At the HSE06 level, monoclinic ordered Sc2P0.5As0.5Bi (P2/m, no. 10) shows a compression modulus of 80 GPa.

At the r²SCAN+D3(BJ) level, tetragonal AuCuIn2Te4 (I-4, no. 82) (remark: doubtful: the gap is so narrow that the bands may be crossed or inverted) shows a computed VBM–CBM gap of 0.12 eV.

At the HSE06 level, rhombohedral ZrNiSi4 (R-3m, no. 166) (remark: doubtful: the average over energy may be far from the value at the Fermi level itself, and can even change the other way) shows a density of electronic states g(E) within roughly 0.2 eV on either side of the Fermi level of 0.213 states/eV per atom.

At the PET-MAD-S 1.6 (machine-learned potential) level, tetragonal Mg5PdGa (P4/mmm, no. 123) (remark: without LO-TO splitting) shows a maximum zone-center phonon frequency (no LO-TO splitting) of 292 cm⁻¹.

According to SCAN+rVV10, AuAgCl6 (P312) has a mean atomic volume of 22.9 Å³/atom.

At the r2SCAN level, tetragonal AgInSn2 (P4/mmm, no. 123) shows a mean atomic volume of 24.3 Å³/atom.

At the r²SCAN+D4 level, monoclinic Li2TeSeO6F2 (Cm, no. 8) shows a formation energy of -1.41 eV atom⁻¹.

At the mTASK level, orthorhombic ordered Sc0.75Al0.25N (Cmmm, no. 65) (biaxial ε∥ = -1.5%, (001) plane) shows a computed smallest valence-to-conduction band gap at the same k-point of 1.073 eV.

At the v2-sregTM level, orthorhombic SnGe8Si3 (Pmm2, no. 25) shows a computed smallest valence-to-conduction band gap at the same k-point of 0.250 eV.

At the SG4 level, trigonal PtPbBiO6 (P312, no. 149) shows a density of electronic states g(E) within roughly 0.2 eV on either side of the Fermi level of 0.359 states/eV per atom, a G_Hill of 42.24 GPa, a Young's modulus (Voigt–Reuss–Hill average) of 108.3 GPa, a single-crystal elastic constant C11 of 193.5 GPa, a single-crystal elastic constant C12 of 95.43 GPa and a single-crystal elastic constant C13 of 54.56 GPa.

According to PET-OMat-S+D3(BJ) (machine-learned potential), GaAl2N3 (I-4m2) (-2% biaxial strain in the (001) plane) has a mean atomic volume of 10.6 Å³/atom.

According to PBEsol, rhombohedral Rb2SnTeO6 (R3, no. 146) (with the lattice vectors of K2SnTeO6) has an εs of 7.3.

At the PBEsol level, trigonal Co2Si2Ge (P-3m1, no. 164) (with the lattice vectors of Co2Ga2Ge) shows an ab-plane electron-phonon resistivity at 300 K of 34.39 μΩ·cm, a c-axis resistivity due to electron-phonon scattering at 300 K of 79.74 μΩ·cm, a λe-ph of 0.351 and a 300 K electron mean free path of 5.463 nm.

At the PET-OMat-S (machine-learned potential) level, rhombohedral Ru3IrGeSi3 (R3, no. 146) shows a formation energy of -0.51 eV atom⁻¹.

At the r2SCAN level, trigonal GaSiO3 (P-31m, no. 162) (remark: doubtful) shows a directionally averaged hole effective mass (harmonic mean) of 1.117 m_e.

According to PET-MAD-S 1.6 (machine-learned potential), cubic NaAuTe (F-43m, no. 216) has a formation energy of -0.44 eV atom⁻¹.

At the LDA level, orthorhombic Mg2Cd3ZnS6 (C222, no. 21) shows a mean atomic volume of 22.7 Å³/atom.

According to PBEsol, Cu2CdSiSSe3 (Cm) (+1.6% uniaxial strain along [100]) (remark: without LO-TO splitting) has a maximum zone-center phonon frequency (no LO-TO splitting) of 450 cm⁻¹.

According to PBEsol, trigonal ordered Cs0.5Na0.5CdAs (P-3m1, no. 164) has a single-crystal elastic constant C44 of 16.35 GPa, a Poisson's ratio (Voigt–Reuss–Hill average) of 0.274, a vL (polycrystal) of 3.142 km/s, a transverse elastic wave velocity in the polycrystal of 1.752 km/s and an elastic-constant Debye temperature TD of 193.0 K.

At the PBEsol level, SnSe2 (I-42d) (-3% uniaxial strain along [110]) (remark: doubtful: it relaxed to a cell whose proportions differ from the given one's by over 8%) shows an E(ε) − E(0) of 1.143 meV per atom and a uniaxial stress σ (positive in tension) of -0.461 GPa.

According to HSE06, trigonal HfNbRu2N4 (P3m1, no. 156) (remark: doubtful: it includes the strain energy of another functional's geometry) has a formation energy of -0.37 eV atom⁻¹.

At the PBEsol level, tetragonal Na2CdGeS4 (I-4, no. 82) shows an εs of 8.5.

According to HSE06, hexagonal ordered TiAgIn0.5Ga0.5 (P-6m2, no. 187) has a density of electronic states g(E) within roughly 0.2 eV on either side of the Fermi level of 0.522 states/eV per atom.

At the PET-OMat-S (machine-learned potential) level, orthorhombic AgCNSe (Pnnm, no. 58) shows a G_Hill of 5.19 GPa, a Young's modulus (Voigt–Reuss–Hill average) of 12.04 GPa, a Poisson's ratio (Voigt–Reuss–Hill average) of 0.159, a vL (polycrystal) of 1.878 km/s, a transverse elastic wave velocity in the polycrystal of 1.196 km/s and an elastic-constant Debye temperature TD of 135.1 K.

At the rVV10 level, orthorhombic ScLa2Al2 (Cmmm, no. 65) (remark: doubtful: it includes the strain energy of another functional's geometry) shows a formation energy of -0.20 eV atom⁻¹.

At the r2SCAN level, tetragonal Li7O2Cl3 (I4/mmm, no. 139) shows a mean atomic volume of 12.5 Å³/atom.

According to PBEsol, hexagonal-diamond germanium (P63/mmc, no. 194) (biaxial ε∥ = +1.6%, (0001) plane) has a mean atomic volume of 23.4 Å³/atom. Measurements on unstrained Ge (Fd-3m) find a volume of 22.64 Å³/atom (298 K, diffraction).

According to PBEsol, orthorhombic barium zinc oxide (BaZnO2) (Cmcm, no. 63) (biaxial ε∥ = +1%, (010) plane) (remark: without LO-TO splitting) has a maximum zone-center phonon frequency (no LO-TO splitting) of 622 cm⁻¹.

According to HSE06, NaLi2Bi (Immm) (remark: doubtful: two programs disagree under PBEsol) has a maximum phonon frequency at Γ (simulation cell) of 345.4 cm⁻¹.

According to r²SCAN+rVV10, orthorhombic ordered SnS0.5Te0.5 (Pmn21, no. 31) has a ρ of 5.774 g/cm^3, a mean nearest-neighbour distance of 2.768 Å, a lattice constant a of 4.181 Å, a b lattice parameter of 11.59 Å, a c-axis lattice parameter of 4.713 Å and a ⟨d⟩ from the Sn site to its 3 NNs of 2.804 Å.

At the SevenNet-l3i5 (machine-learned potential) level, orthorhombic IrPtSi2 (Pmn21, no. 31) (remark: without LO-TO splitting) shows a maximum zone-center phonon frequency (no LO-TO splitting) of 391 cm⁻¹.

At the PBEsol+SOC level, tetragonal PdCo8 (I4/mmm, no. 139) (biaxial ε∥ = +1%, (001) plane) shows a computed VBM–CBM gap of 0.00 eV.